Simulation summary

We ran r2SCAN on Ga4NAs2P (R3m) (external pressure of 2.5 GPa) and found that its length of lattice vector a is 3.751 Å, its unit-cell edge length c is 36.83 Å, its volumetric mass density is 5.258 g/cc, its ⟨dNN⟩ is 2.227 Å, its smallest first-neighbour distance of arsenic is 2.353 Å and its longest As–neighbour distance in the first coordination sphere is 2.421 Å.
When BaPbSn2O6 (Amm2) (+0.5% biaxial strain in the (001) plane) is calculated with r2SCAN, the length of lattice vector a is 4.149 Å, the b lattice parameter is 8.297 Å, the unit-cell edge length c is 8.175 Å, the volumetric mass density is 8.001 g/cc, the ⟨dNN⟩ is 2.178 Å and the smallest first-neighbour distance of barium is 2.815 Å.
We ran r2SCAN on TiCu2Al (Fm-3m) ((111) plane strained biaxially by -1.2%) and found that its length of lattice vector a is 5.949 Å, its volumetric mass density is 6.374 g/cc, its ⟨dNN⟩ is 2.563 Å, its smallest first-neighbour distance of titanium is 2.569 Å, its longest Ti–neighbour distance in the first coordination sphere is 2.598 Å and its εzz (z normal to the (111) plane) is 0.659 %. Measurements on unstrained TiCu2Al (Fm-3m) find a = 6.024 Å (diffraction).
When La2Cu6Al (P-3m1) is calculated with r2SCAN, the length of lattice vector a is 5.526 Å, the unit-cell edge length c is 5.924 Å, the volumetric mass density is 7.272 g/cc and the ⟨dNN⟩ is 2.619 Å.
When Mo4CrMn3 (P4/mmm) ((001) plane strained biaxially by +3%) is calculated with r2SCAN (remark: doubtful), the length of lattice vector a is 3.124 Å, the unit-cell edge length c is 11.85 Å, the volumetric mass density is 8.625 g/cc, the ⟨dNN⟩ is 2.648 Å, the smallest first-neighbour distance of chromium is 2.635 Å and the longest Cr–neighbour distance in the first coordination sphere is 2.635 Å.
We ran r2SCAN on Ca2PdCuP2 (P-6m2) (-1% biaxial strain in the (0001) plane) and found that its length of lattice vector a is 3.994 Å, its unit-cell edge length c is 8.240 Å, its volumetric mass density is 4.552 g/cc, its ⟨dNN⟩ is 2.564 Å, its smallest first-neighbour distance of phosphorus is 2.306 Å and its longest P–neighbour distance in the first coordination sphere is 2.306 Å.
We ran r2SCAN on CdBiAsO5 (P-1) ((001) plane strained biaxially by +1.5%) and found that its length of lattice vector a is 5.575 Å, its b lattice parameter is 7.096 Å, its unit-cell edge length c is 7.022 Å, its volumetric mass density is 6.638 g/cc, its ⟨dNN⟩ is 1.873 Å and its smallest first-neighbour distance of oxygen is 1.691 Å.
We ran r2SCAN on kesterite-type CZTSe and found that its length of lattice vector a is 5.700 Å, its unit-cell edge length c is 11.39 Å, its volumetric mass density is 5.630 g/cc, its ⟨dNN⟩ is 2.441 Å, its smallest first-neighbour distance of tin is 2.584 Å and its longest Sn–neighbour distance in the first coordination sphere is 2.584 Å. As measured, Cu2ZnSnSe4 (I-4) has a = 5.688 Å (tetragonal) and a density of 5.643 g/cm³ (calculated from measured lattice parameters).
When Ba2Pt4In3Ga (P-4m2) is calculated with PBEsol, the length of lattice vector a is 4.707 Å, the unit-cell edge length c is 10.46 Å, the volumetric mass density is 10.53 g/cc and the ⟨dNN⟩ is 2.830 Å.
We ran r2SCAN on pyrochlore Lu2V2O7 (ferromagnetic configuration) and found that its length of lattice vector a is 9.919 Å, its volumetric mass density is 7.674 g/cc and its ⟨dNN⟩ is 1.991 Å. When Lu2V2O7 (Fd-3m) is measured, a = 9.937 Å (powder XRD).
We ran r2SCAN on TaVGe (Imma) and found that its length of lattice vector a is 4.943 Å, its b lattice parameter is 5.166 Å, its unit-cell edge length c is 7.044 Å, its volumetric mass density is 11.24 g/cc, its ⟨dNN⟩ is 2.631 Å and its smallest first-neighbour distance of germanium is 2.509 Å.
When Cd2Zn3Se3Te2 (R3m) (external pressure of 2 GPa) is calculated with HSE06, the length of lattice vector a is 4.214 Å, the unit-cell edge length c is 52.17 Å, the volumetric mass density is 5.668 g/cc, the ⟨dNN⟩ is 2.550 Å, the smallest first-neighbour distance of selenium is 2.439 Å and the longest Se–neighbour distance in the first coordination sphere is 2.628 Å.